DFT results

compound	space group	case	theory	volume per atom [Å3/atom]	measured
Sr2PtAu	P4/mmm	-	PET-OMat-S (machine-learned potential)	26.8	-
ordered La3As1.5P0.5	Cm, #8	+1.5% uniaxial deformation along [100]	HISS	33.7	-
PrPdSn	P-62m, #189	-	PBEsol	22.2	PrPdSn (Pnma): volume 23.26 Å³/atom (diffraction)
Sr2SeTe	P4/nmm	-	TM	38.8	-
NaCuS	F-43m, #216	-	HSE06	17.9	-
C15 NbCr2	Fd-3m	-2.4% uniaxial strain along [110]	HSE06	13.4	unstrained NbCr2 (Fd-3m): volume 14.13 Å³/atom (diffraction)
ordered In0.6Al0.4As0.6Sb0.4	R3m, #160	-	PET-OMat-S+D3(BJ) (machine-learned potential)	28.7	-
CdGa2	I4_1/amd, #141	-	r²SCAN	20.2	-
ordered Ga0.75Al0.25As0.5Sb0.5	R3m, #160	-2% uniaxial deformation along [1-100]	MACE-MPA-0 (machine-learned potential)	26.5	-
Zr3In	Pm-3n, #223	-	r²SCAN	22.5	Zr3In (Pm-3m): volume 22.18 Å³/atom (diffraction)
Zn3S2Se	R3m, #160	under biaxial strain of +4.5% in the (0001) plane	PBEsol	21.4	-
HfTiSe2Te2	P3m1	-	rev-vdW-DF2	26.5	-
Ba2HfTiRh2P4	C222	-	AM05	20.6	-
ordered Cs0.5K0.5Br	R-3m, #166	under 3 GPa pressure	PET-OMAD-S+D3(BJ) (machine-learned potential)	33.2	-
ordered Mg2Sn0.5Ge0.5O4	P3m1, #156	-	MACE-MPA-0 (machine-learned potential)	12.0	-
LuCuSn	P6_3mc, #186	-	HISS+SOC	20.6	-